compound, space group, system, method, result, experiment
HfNbC2, "I4_1/amd, No. 141", -, r2SCAN, C33 595.3 GPa; C44 188.9 GPa; Poisson's ratio (Voigt–Reuss–Hill average) 0.199; longitudinal sound speed in the polycrystalline material 7.351 km/s; shear sound speed (polycrystalline) 4.509 km/s; θ_D^el 650.5 K, -
zinc-blende cadmium telluride, "F-43m, No. 216", -, mBJ, harmonic mean of the directional hole effective masses 0.302 m0, hole mass = 0.72 mₑ (of the heavy hole)
BN, F-43m, -2% biaxial strain in the (111) plane, GLLB-SC, effective mass of electrons 0.39 m0, -
CSi3, R3m, -, PBEsol, lowest q = 0 optical phonon frequency ν_opt (minus sign if imaginary) 132.4 cm^-1, -